DFT results

Sr2CdWO6 (space group P21/c) / r2SCAN meta-GGA (remark: without LO-TO splitting) / ω_max(Γ): 816 cm^-1; vs lab value: highest zone-centre phonon 824 cm⁻¹ (powder, Raman)
GaSiPS (space group P3m1) / r²SCAN+rVV10 (remark: without LO-TO splitting) / ω_max(Γ): 494 cm^-1
YCu3(OH)6Cl3 (space group P-3m1) / r2SCAN meta-GGA (remark: without LO-TO splitting) / ω_max(Γ): 3560 cm^-1
MgAl2TeO6 (space group C2/c) / r2SCAN meta-GGA (remark: without LO-TO splitting) / ω_max(Γ): 884 cm^-1
Sr2MnZrO6 (space group Fm-3m) / PBEsol+U (remark: has imaginary modes; without LO-TO splitting) / ω_max(Γ): 818 cm^-1
Sr3CoN3 (space group P63/m) / r2SCAN meta-GGA (remark: without LO-TO splitting) / ω_max(Γ): 622 cm^-1
Sr6Se5S (space group C2/m) / r²SCAN+rVV10 (remark: without LO-TO splitting) / ω_max(Γ): 196 cm^-1
CaSc2Se4 (space group P2/m) / r²SCAN+rVV10 (remark: without LO-TO splitting) / ω_max(Γ): 299 cm^-1
hexagonal yttrium(III) phosphate (space group P6222) / r2SCAN meta-GGA (remark: without LO-TO splitting) / ω_max(Γ): 1129 cm^-1; vs lab value: YPO4 (I41/amd): highest zone-centre phonon 1058 cm⁻¹ (Raman)
ordered Ga0.5Al0.5P (space group R3m) / r2SCAN meta-GGA (remark: without LO-TO splitting) / ω_max(Γ): 442 cm^-1
Sr6Ge5N2 (space group Pmmn) / r2SCAN meta-GGA (remark: without LO-TO splitting) / ω_max(Γ): 649 cm^-1
Sr3Fe3N5 (space group P-1) / r2SCAN meta-GGA (remark: without LO-TO splitting) / ω_max(Γ): 691 cm^-1
palladous nitrate (Pd(NO3)2) (space group P21/c) / r²SCAN+rVV10 (remark: without LO-TO splitting) / ω_max(Γ): 1550 cm^-1
Ca3Y3AgS8 (space group R-3m) / r2SCAN meta-GGA (remark: without LO-TO splitting) / ω_max(Γ): 302 cm^-1
Fr4RbHg3F12 (space group Im-3m) / r2SCAN meta-GGA (remark: without LO-TO splitting) / ω_max(Γ): 457 cm^-1
Bi2Sn2Te5 (space group P-3m1) / r²SCAN+rVV10 (remark: without LO-TO splitting) / ω_max(Γ): 141 cm^-1
L12 Pt3Sn (space group Pm-3m) / r2SCAN meta-GGA (remark: has imaginary modes; without LO-TO splitting) / ω_max(Γ): 171 cm^-1
Ag3SeF8 (space group C222) / r2SCAN meta-GGA (remark: has imaginary modes; without LO-TO splitting) / ω_max(Γ): 507 cm^-1
kuksite (Pb3Zn3(TeO6)(PO4)2) / r2SCAN meta-GGA (remark: without LO-TO splitting) / ω_max(Γ): 1063 cm^-1
β-GaO(OH) (space group Pmn21) / r2SCAN meta-GGA (remark: without LO-TO splitting) / ω_max(Γ): 2801 cm^-1
ScNbCo2Bi2 (space group Pmn21) / r2SCAN meta-GGA (remark: without LO-TO splitting) / ω_max(Γ): 271 cm^-1
CaYON (space group P4/mmm) / r2SCAN meta-GGA (remark: without LO-TO splitting) / ω_max(Γ): 437 cm^-1
Ba5OS4 (space group I4) / r²SCAN+rVV10 (remark: without LO-TO splitting) / ω_max(Γ): 253 cm^-1
La3Ru4Sn13 (space group Pm-3n) / r2SCAN meta-GGA (remark: has imaginary modes; without LO-TO splitting) / ω_max(Γ): 219 cm^-1